LuGa2AlO6 (Cm), at 3 GPa | DFT (PBE) | volume per atom: 11.8 A^3/atom
Co3Ir3W2 (Amm2) | DFT (PBEsol) | magnetic moment per atom: 0.15 μB/atom
Na2HCl (R-3m), +1% biaxial strain in the (10-10) plane | DFT (PBE) | lowest Γ-point phonon frequency excluding acoustic modes (imaginary reported as negative): 117.3 cm-1 | average high-frequency dielectric constant: 2.756 | mean long-wavelength refractive index: 1.660
MgP2Te6Ti (C2) | PBE+D3(BJ) (remark: not the ground state) | heat of formation: -0.25 eV/atom
hexagonal cadmium sulfide | DFT (LDA) | hole effective mass mh* harmonically averaged over directions: 0.300 m0; vs expt.: hole mass = 0.8 m_e (density-of-states)
NaCl-type barium telluride | DFT (PBEsol) | K0: 32 GPa; vs expt.: bulk modulus = 34.1 GPa (298 K, isothermal)
GaGe2SbTe5 (P3m1), (0001) plane strained biaxially by +0.8% | rev-vdW-DF2 | volume per atom: 28.6 A^3/atom
AgCoRu2 (Pmmm) | DFT (PBE) (remark: doubtful) | mean Fermi velocity ⟨vF⟩: 2.539 10⁵ m/s
SeTeZr, two-dimensional crystal | PW91 | calculated bandgap energy: 0.42 eV
CrNbS4 (Cmmm), spin-unpolarized | DFT (PBE) (remark: doubtful: it includes the strain energy of another functional's geometry) | energy difference ΔE relative to the ferromagnetically initialised solution: 592.4 meV per Cr atom
HgMgSe2 (P3m1) | DFT (PBEsol) (remark: doubtful) | lowest Γ-point phonon frequency excluding acoustic modes (imaginary reported as negative): 35.20 cm-1
Ca2Ni2O7Si (P-42_1m) | PBE+U | heat of formation: -2.33 eV/atom
Se10SiSn4 (P-3m1) | PBE+D3(BJ) | heat of formation: -0.34 eV/atom
Br4Cd3F2 (I4/mmm) | SevenNet-0 (machine-learned potential) | volume per atom: 31.4 A^3/atom
FePt (Pm-3m) | r²SCAN+rVV10 (remark: not the ground state) | volume per atom: 14.1 A^3/atom; vs expt.: FePt (P4/mmm): volume = 13.80 Å³/atom (diffraction)
SiO2 (C2221) | DFT (r2SCAN) | heat of formation: -3.01 eV/atom; vs expt.: SiO2 (phase not stated): formation enthalpy = -3.146 eV/atom (298 K)
GeO4Si (Cmmm), +1.5% biaxial strain in (001), no Poisson relaxation | PBE0@PBE | calculated min. direct gap: 4.937 eV
Al2PSb (R3m), external pressure of 2 GPa | r²SCAN+SOC | calculated bandgap energy: 0.55 eV
As2Sn2Sr (R-3m), +1.6% biaxial strain in (0001), no Poisson relaxation | DFT (PBEsol) | lowest Γ-point phonon frequency excluding acoustic modes (imaginary reported as negative): 59.98 cm-1
In3N6ScY2 (C2) | PET-MAD-S 1.6 (machine-learned potential) | volume per atom: 13.0 A^3/atom
O6SW (P4mm) | DFT (r2SCAN) (remark: doubtful: the cell is unstable against strain in DFT) | elastic stiffness c11: 419.4 GPa | elastic stiffness c12: 150.8 GPa | elastic stiffness c13: 45.77 GPa | elastic stiffness c33: 90.90 GPa | elastic stiffness c44: 40.51 GPa
In3O6Y (R3) | DFT (PBEsol) | ρ: 6.671 g/cm³ | mean nearest-neighbour (NN) spacing: 2.144 Å | lattice parameter along the a axis: 5.571 Å | length of lattice vector c: 14.71 Å | average distance from the Y site to its 6 nearest neighbors: 2.271 Å
Fe6LiP4 (P-6m2) | DFT (PBE) | ρ: 6.185 g/cm³ | mean nearest-neighbour (NN) spacing: 2.279 Å | lattice parameter along the a axis: 6.798 Å | length of lattice vector c: 3.126 Å | mean distance between the Fe site and its first-shell neighbors: 2.423 Å
S2Te2VW (P3m1), +4.5% biaxial strain in (0001), no Poisson relaxation | r²SCAN+rVV10 | magnetic moment per atom: 0.18 μB/atom